First-principles data

loss of O⁻ from IrO(OH)2 on gas-phase electron attachment to leave neutral Ir(OH)2 / r2SCAN-D4//ωB97X-D3(BJ) (remark: not checked against measurements; includes a large, rough spin-orbit shift; a ground state's spin is unsure) / thermochemical threshold energy at 0 K 3.71 eV
β-Si3N4 in P63/m, Ti on Si's site, charge -1, spin 1/2, about Cs symmetry, nucleus: Ti with 4 N at 1.93 to 1.99 Å, part of the defect and with the most spin / PBEsol on HSE06 geometries / net spin on the atom (in its Voronoi cell) 0.738 electrons
O vacancy near the interface of amorphous Al2O3 on cubic bixbyite In2O3(001), 0.0 Å inside the bixbyite In2O3 layer, measured from interface 1 / HISS (remark: one site in one model; shallow levels aren't counted) / stable charge with the Fermi level at the VBM of bixbyite In2O3 2 e / stable charge with the Fermi level at the CBM of bixbyite In2O3 0.00 e
gas-phase ion-pair formation e⁻ + ZnMe(OEt) → Zn(OEt)⁻ + CH3⁺ + e⁻ / ωB97M-V//ωB97X-D3(BJ) (remark: not checked against measurements) / thermochemical threshold energy at 0 K 11.27 eV
ZrO2 (polar orthorhombic, No. 29) doped with Lu and Nb on 6.25% and 6.25% of the cation sites respectively, cell and ions relaxed to zero stress, single Zr28Lu2Nb2O64 SQS cell, single-domain state, 1 along the long axis, 3 along P measured from the fluorite phase / HSE06 (remark: not checked against measurements) / piezoelectric constant e33 -1.45 C/m² / piezoelectric constant e31 -2.30 C/m² / piezoelectric constant e32 -1.87 C/m² / piezoelectric constant e15 -0.36 C/m² / piezoelectric constant e24 0.70 C/m²
reaction Zr(CH3)* → Zr(CH2)* + H* on Si-terminated ZrSi2(021) (axes c < a < b) / harmonic transition-state theory on rev-vdW-DF2 (remark: this method missed its lab check on barriers; the barrier may be too low, as DFT didn't follow the whole path) / log10 of the forward rate constant in s⁻¹ (200 °C) 1.3 / log10 of the forward rate constant in s⁻¹ (300 °C) 3.0 / log10 of the forward rate constant in s⁻¹ (400 °C) 4.2 / log10 of the backward rate constant in s⁻¹ (300 °C, per site at unit coverages) 3.1
CCHCHCCHCC adsorbed on Mo(110) / RPBE//rev-vdW-DF2 (remark: the same calculation in rev-vdW-DF2 missed its lab check) / formation energy (against CH4(g) and H2(g)) 8.03 eV
gas-phase reaction cyclo[CH(SiH3)CHCHCHCH] → cyclo[C(SiH2)CHCHCHCH] + H2 / transition-state theory on CCSD(T)//PBE0-D3(BJ) with Lindemann falloff (remark: the same calculation in ωB97M-V missed its lab check on main-group rates) / log10 of the rate constant in s⁻¹ (300 °C, in 100 Pa of N2) -15.4
the reaction Rh(cod)(Cp)* + O* → Rh(cyclo[CH2CH2CHCHCH2CHCHCH])(Cp)* + OH* on Rh(111), cod: 1,5-cyclooctadiene / harmonic transition-state theory on rev-vdW-DF2 (remark: this method missed its lab check on barriers; DFT didn't follow the whole path) / log10 of the forward rate constant in s⁻¹ (200 °C, per site at unit coverages) 0.0 / log10 of the forward rate constant in s⁻¹ (300 °C, per site at unit coverages) 2.2 / log10 of the forward rate constant in s⁻¹ (400 °C, per site at unit coverages) 3.8
ZrO2:Ba (Pca2₁, 3.12% cation-site substitution, 1.56% of O sites vacant for charge balance), ε = +3% (biaxial), (001) film, Zr31BaO63 SQS supercell, uniform P reversal, spacer and polar layers trading places / HSE06 on r2SCAN+rVV10 geometries (remark: not checked against measurements; the path passes a structure below both polar states; may be too low, as this method's own top may lie elsewhere) / switching barrier 8.3 meV per formula unit
the aqueous cleavage of the Si-Ge bond of SiF3-GeH3 (a cluster model of SiGe) by HF2⁻, 3 further explicit waters, etchant at 1 mol/L, associative path / LC-ωPBE-D3(BJ)/SMD//B3LYP-D4 (remark: this method missed its lab check; the change with temperature is unreliable; ωB97M-V's barriers for Ge and SiGe are far above those from measured etch rates) / log10 of the Eyring rate per bond in s⁻¹ (80 °C, 1 mol/L of etchant) 3.4
tetragonal (P42/nmc) phase of ZrO2 doped with Be on 6.25% of cation sites, with 3.12% of the O sites vacant for charge compensation, stress-free, Zr30Be2O62 SQS supercell, one configuration / r2SCAN+rVV10 (remark: not checked against measurements) / Hill bulk modulus 183 GPa / Hill shear modulus 50 GPa
clean Ru(0001) surface, surface Ru atom (bonded to 9 Ru, and to N of the adsorbate; 0.1 Å above the adsorbate-free surface's top heavy atom; one of 2 alike) beside intact adsorbed Zr(NMe2)4, areal coverage of 0.99 per square nanometer / r2SCAN ΔSCF on r2SCAN+rVV10 geometries (remark: its lab check passed, but had no case like this) / core-level Ru 3d5/2 binding energy (from the Fermi level, calibrated to one measured line) 279.78 eV / core-level Ru 3d5/2 binding-energy shift (relative to the substrate's own line) -0.21 eV / initial-state part of the Ru 3d5/2 shift (relative to the substrate's own line) -0.22 eV / final-state (screening) part of the Ru 3d5/2 shift (relative to the substrate's own line) 0.01 eV
amorphous In-Ga-Zn-O (In:Ga:Zn = 2:1:3), Ga atom (bonded to 4 O; 3.54 Å from the defect) at an O vacancy holding one H (charge +1; as H on metal; the missing O was bonded to 2 In, 1 Ga and 1 Zn; nearest metals In at 2.1 Å, In at 2.3 Å, Ga at 2.3 Å, Zn at 3.0 Å and Zn at 3.4 Å) / HSE06 on r2SCAN geometries (remark: such values missed their lab check; a learned potential made the glass; the sign means little, as η is near 1) / quadrupole coupling C_Q of ⁷¹Ga 14.3 MHz
fcc Cu Σ27 (1 -4 1)/(-11 -4 5) asymmetric grain boundary (θ = 35.4°) with interstitial C, site ranked 3 of 65 by stability with a machine-learned interatomic potential (1 = most stable), 1.23 solute atoms/nm² / r²SCAN (remark: not checked against measurements) / segregation energy from its most stable site in bulk Cu (negative if bound) -0.81 eV
Sn-doped tetragonal HfO2 (P42/nmc) with 25% of the cation sites substituted, stress-free, Hf24Sn8O64 SQS supercell, one configuration / HSE06 on r2SCAN+rVV10 geometries (remark: not checked against measurements; the tetragonal cell is distorted, and is tetragonal only on average) / calculated band gap (counting any defect levels) 5.26 eV
interstitial F at the Σ11 (113)[1-10] symmetric tilt grain boundary in fluorite NiSi2, one solute atom per 0.72 nm² / RPBE (remark: not checked against measurements) / segregation energy from an interstitial site in bulk NiSi2 (negative if bound) (most stable site) -2.15 eV
adsorbed CH2 on NiAl(110) (mixed Al/Ni termination, CH3 precoverage 5.3 nm⁻²), cell cross-section 0.94 nm^2 / r2SCAN+rVV10//rev-vdW-DF2 (remark: the same calculation in rev-vdW-DF2 missed its lab check on clean surfaces) / formation energy (against CH4(g) and H2(g)) 1.33 eV / change in adsorption energy from the clean surface (positive if weaker) -0.13 eV
gas-phase reaction e + V(OH) → V⁺ + OH + 2e / ωB97M-V//ωB97X-D3(BJ) (remark: not checked against measurements) / thermochemical threshold energy at 0 K 10.92 eV
amorphous InGaZnO4 of low density (5.53 g/cm³), Zn atom (with a share of the trapped electrons; neighbours O at 1.88 Å; H at 1.64 Å; nearest metal In at 2.58 Å; 1.64 Å from the defect) at an O vacancy holding one H (charge -1; as H on metal; the missing O was bonded to 1 Ga and 2 Zn; nearest metals Zn at 1.8 Å, Zn at 2.5 Å, Ga at 2.7 Å, Zn at 3.4 Å and Ga at 3.8 Å) / HSE06 ΔSCF on r2SCAN geometries (remark: not checked against measurements; a learned potential made the glass; metals trap two of the electrons, and in HSE06 such forms are almost never as stable as charge +1; without the cell's charged background, about 0.2 eV higher per unit of positive charge) / core-level Zn 2p binding-energy shift (relative to its element's mean in the defect-free film) 0.58 eV
(110)-oriented IrSi surface in Pnma, outer planes as cut: Si/Si/Ir2/Si at depths of 0.0/0.4/0.9/1.4 Å, axes: 5.6 × 3.3 × 6.3 Å / r2SCAN+rVV10//rev-vdW-DF2 (remark: not checked against measurements) / work function 4.78 eV; vs measured: IrSi (Pnma): work function = 5.08 eV (photoemission in UHV)
gaseous Cu(N2), name: (dinitrogen)copper / binary-encounter-Bethe (BEB) theory on Hartree-Fock orbitals with an ωB97M-V threshold (remark: not checked against measurements; Hartree-Fock's electronic state may differ from DFT's) / electron-impact ionization rate coefficient (Maxwellian electrons, kT = 2 eV) 5.6e-16 m³/s / electron-impact ionization rate coefficient (Maxwellian electrons, kT = 3 eV) 2.8e-15 m³/s / electron-impact ionization rate coefficient (Maxwellian electrons, kT = 5 eV) 1.2e-14 m³/s / electron-impact ionization rate coefficient (Maxwellian electrons, kT = 10 eV) 4.8e-14 m³/s
substitutional P on the Ir site at the Σ3 (111)[1-10] symmetric tilt grain boundary of CsCl-type IrAl, Γ = 1/0.62 atoms/nm² / PBEsol (remark: not checked against measurements; the fracture surfaces are metastable) / Rice-Wang change in the work of separation per solute atom (negative if embrittling) (solute left where the cleavage finds it) -2.15 eV
α-Al2O3 in R-3c, pair made of a vacant aluminum site and a substitutional nitrogen impurity at the oxygen site (Va_Al–N_O), charge -1, spin 1/2, about C1 symmetry, nucleus: O with 1 N at 1.42 Å and 2 Al at 1.92 to 2.00 Å, 1.42 Å from the atom with the most spin / r2SCAN on HSE06 geometries (remark: in a test radical the isotropic part was over 25% off the all-electron value) / isotropic ¹⁷O hyperfine coupling a -20.4 MHz / axial ¹⁷O hyperfine coupling b (A∥ = a + 2b) -17.1 MHz